Calculated properties

Compound & Symmetry & System & Theory & Remark & Result & experiment \\
\hline
rutile vanadium(IV) oxide & P4$_{2}$/mnm & - & PBE & - & cell volume per atom 10.0 Å3/atom & volume = 9.77 Å³/atom (diffraction) \\
(0001)-oriented hcp elemental iron surface & - & 21.1 Å thick film & r2SCAN & doubtful & electron work function 5.23 eV & Fe (α): work function = 4.5 eV (polycrystal, from Richardson plot, thermionic emission) \\
tetragonal ordered Sn$_{1.5}$Ge$_{0.5}$C & I$\bar{4}$m2 & neutral vacancy on the C sublattice, periodic cell with 30 atoms & r2SCAN & - & average DOS within approximately ±0.4 eV of the Fermi level 0.233 states/eV per atom & - \\
trigonal ordered In$_{0.625}$Ga$_{0.375}$Te$_{0.25}$Se$_{0.25}$S$_{0.5}$ & P3m1 & - & PBE+D3(BJ) & - & crystal density 5.061 g cm⁻³; average nearest-neighbor distance 2.584 Å; cell parameter a 3.932 Å; cell parameter along the c axis 32.45 Å; mean separation ⟨d⟩ between indium and its 4 closest neighbors 2.631 Å; mean separation ⟨d⟩ between gallium and its 4 closest neighbors 2.562 Å & - \\
Cs2SnI3Cl3 & Fmm2 & - & PET-OMat-S (machine-learned potential) & - & cell volume per atom 42.8 Å3/atom & - \\
cubic Na3SbSe4 & I-43m & - & PBE & doubtful: it includes the strain energy of another functional's geometry & E$_{f}$ -0.72 eV per atom & - \\
ZrTi2N3 & P-3m1 & neutral Zr-on-Ti antisite, 24-atom cell & PBE & - & average DOS within approximately ±0.4 eV of the Fermi level 0.378 states/eV per atom & - \\
(1 0 0)-oriented monoclinic ordered PbSe$_{0.6}$Te$_{0.4}$ surface & C2/m & 12.7 Å thick film & PET-MAD-S 1.6 (machine-learned potential) & - & surface formation energy 0.33 J/m^2 & - \\
Ti4VCrC4 & C2/m & neutral C vacancy (next to 1 Cr, 3 Ti and 2 V), 30-atom cell & r2SCAN & - & average DOS within approximately ±0.4 eV of the Fermi level 0.592 states/eV per atom & - \\
(0 0 1)-oriented monoclinic ordered Ge$_{0.5}$Si$_{0.5}$O$_{2}$ surface & P2$_{1}$/c & 9.4 Å thick film & LAK & - & theoretical VBM–CBM gap 3.47 eV & - \\
monoclinic ordered InSe$_{0.5}$S$_{0.5}$ & Cm & ultrathin sheet, 2 ML & r2SCAN+D3(BJ) & - & cleavage energy 0.43 J/m^2 & - \\
In2PSb & P3m1 & (11-20) surface, 8.7 Å film & r2SCAN & - & electron affinity (EA) 3.75 eV & - \\
MgCd2ZnSe4 & I-4 & Na substituting for Mg, 1 in 4 & PBE+D3 & - & theoretical width of the largest electronic gap close to E$_{F}$ 1.069 eV; theoretical ε(lowest unoccupied) − ε(highest occupied) 0.000 eV & - \\
(0001)-oriented hcp elemental lead surface & P6$_{3}$/mmc & 14.9 Å thick film & PBEsol & - & average DOS within approximately ±0.2 eV of the Fermi level 0.665 states/eV per atom & - \\
monoclinic MoReS$_{2}$Se$_{2}$ & Cm & ultrathin sheet, 2 ML & PBE+D3(BJ) & doubtful & electron work function 4.50 eV & - \\
(11$\bar{2}$0)-oriented hexagonal ordered Sc$_{0.5}$Al$_{0.5}$N surface & P$\bar{6}$m2 & 7.0 Å thick film & SCAN & - & ionization potential (IP) 3.50 eV & - \\